First-principles data

compound & symmetry & system & method & remark & result & lab value \\
\hline
monoclinic ordered In$_{0.25}$Ga$_{0.5}$Al$_{0.25}$As & Cm & - & GGA-PBEsol & - & enthalpy of formation -0.29 eV/atom & - \\
BiSbSeTe2 & P2/m & - & PET-OMat-S+D3(BJ) (machine-learned potential) & - & softest optical mode frequency at q = 0 (negative if unstable) 43.88 1/cm & - \\
SnSi3CGe3 & Cm & (010) surface, 9.5 Å film & GGA-PBE & - & surface energy per unit area 0.68 J/m² & - \\
bcc Fe & Im$\bar{3}$m & substitutional Mo ($\mathrm{Mo_{Fe}}$), 1 in 32 & MACE-MPA-0 (machine-learned potential) & - & substitution energy E$_{sub}$ 0.16 eV & - \\
trigonal Te & - & (0001) face, 17.9 Å film & r²SCAN & doubtful: it includes the strain energy of another functional's geometry & surface energy per unit area 0.36 J/m² & - \\
monoclinic HfSnS$_2$Se$_2$ & P2/m & two-dimensional crystal, 1 layer & PBE+D3(BJ) & - & work function 5.88 eV & - \\
monteponite (CdO) & - & (001) face, 11.6 Å film & WC & doubtful: it includes the strain energy of another functional's geometry & surface energy per unit area 0.63 J/m² & CdO (Fm-3m): mean surface energy 0.5 J/m² (rough surface enthalpy from heat of dissolution of powder, heat of solution calorimetry) \\
rhombohedral Rh$_2$O$_3$ & R$\bar{3}$c & (0001) face, 4.7 Å film & WC & doubtful: it includes the strain energy of another functional's geometry & surface energy per unit area 1.28 J/m² & - \\
trigonal Si$_2$CGe & P3m1 & Ga on the Si site ($\mathrm{Ga_{Si}}$) (3-fold site), 1 in 18 & PW91 & - & near-Fermi-level density of states (DOS, window half-width ≈ 0.4 eV) 0.159 states/eV per atom & - \\
tetragonal BaSrBiNbO$_6$ & I$\bar{4}$ & - & TPSS & doubtful: it includes the strain energy of another functional's geometry & enthalpy of formation -2.52 eV/atom & - \\
AlBN$_2$ & - & (11$\bar{2}$0)-oriented film, about 7 Å thick, with As for the outermost N & rev-vdW-DF2 & - & computed VBM–CBM gap 1.38 eV & - \\
Ta3NbAsP3 & Cm & - & r²SCAN & - & volume 16.2 A^3/atom & - \\
cubic ordered Na$_2$Mo$_{0.5}$W$_{0.5}$O$_4$ & F$\bar{4}$3m & - & PBEsol+U & - & harmonic average of the effective mass of holes over crystal directions 4.917 m₀ & - \\
CsMnSb & P4/nmm & neutral B interstitial, 24-atom cell & r²SCAN & doubtful & net spin magnetisation per cell 0.004 μ_B; maximum spin magnetic moment on a single atom 4.096 μ_B & - \\
chalcopyrite AgGaS2 & I-42d & - & PET-MAD-S 1.6 (machine-learned potential) & - & volume 21.5 A^3/atom & volume 21.15 Å³/atom (diffraction) \\
trigonal MgCd$_2$Zn$_3$O$_6$ & P3m1 & Fe on the Zn site ($\mathrm{Fe_{Zn}}$) (site 2 of 3), 1 in 9 & GGA-PBE & - & a-axis lattice constant 3.383 Å; lattice parameter c 16.79 Å; average distance from the impurity site to the 4 nearest atoms 1.960 Å; atomic volume change ΔΩ/Ω$_0$ 0.323 % & - \\
In3Al2GaZn3O12 & Cm & - & GGA-PBEsol & - & volume 11.4 A^3/atom & - \\
W3S3TeSe2 & Cm & sheet, 2 layers & rev-vdW-DF2 & doubtful & EA 5.44 eV & - \\
c-BN & - & (110) face, 12.8 Å film & GGA-PBE & - & surface energy per unit area 2.78 J/m² & - \\
trigonal Ge$_7$Si$_5$ & P3m1 & neutral Ge vacancy ($\mathrm{V_{Ge}}$) (site 5 of 7), 48-atom cell, Si-rich & WC & doubtful: it includes the strain energy of another functional's geometry & formation energy 2.15 eV & - \\
rhombohedral ordered Sn$_{0.5}$Ge$_{0.5}$Se$_{0.5}$Te$_{0.5}$ & R3m & - & GGA-PBEsol & doubtful: the gap is so narrow that the bands may be inverted & CBM effective mass 0.11 m₀ & - \\
orthorhombic ordered W$_{0.5}$Mo$_{0.5}$Te$_2$ & Pmma & neutral W vacancy ($\mathrm{V_{W}}$), 24-atom cell, from the pure elements & rev-vdW-DF2 & doubtful & formation energy 2.44 eV & - \\
Cu3Au-type NbIr$_3$ & - & (111) face, 4.5 Å film & PW91 & - & computed VBM–CBM gap 0.00 eV & - \\
rhombohedral ordered In$_{0.8}$Al$_{0.2}$P & R3m & - & PBE+D3(BJ) & - & enthalpy of formation -0.24 eV/atom & - \\